Computed values

Measurements on PrBr3 (P63/m) find a volume of 29.59 Å³/atom (diffraction). Within r2SCAN+rVV10, PrBr3 (P63/m) is found to have a volume per atom of 30 Å^3/atom.
Experimentally, MgV2O6 (C2/m) has a volume of 11.28 Å³/atom (diffraction). Within r²SCAN, MgV2O6 (C2/c) is found to have a volume per atom of 13 Å^3/atom.
BaCo(SeO3)2 (Pnma) was studied in r2SCAN+U, where its volume per atom equals 15 Å^3/atom.
Li2FeBr4 (Cmmm) was studied in r2SCAN+U, where its volume per atom equals 23 Å^3/atom.
Na2UTe2O10 (C2/m) was studied in r²SCAN, where its volume per atom equals 14 Å^3/atom.
Within r2SCAN+U, SrNiO3 (P63mc) is found to have a volume per atom of 12 Å^3/atom.
Within r2SCAN+rVV10, Pd2CrO6 (P-1) is found to have a volume per atom of 11 Å^3/atom.
Within r²SCAN, AgRu(PO4)2 (C2/m) is found to have a volume per atom of 13 Å^3/atom.